DFT results

Sc2NiAl (Fm-3m), no spin; r²SCAN+rVV10; calculated band gap Eg 0.00 eV
Al₂O₅Si (C2/c, #15); r²SCAN+rVV10; calculated band gap Eg 6.91 eV [measured: Al2O5Si (Pnma): band gap 9.1 eV (single crystal, XPS valence edge plus core-level electron energy loss onset)]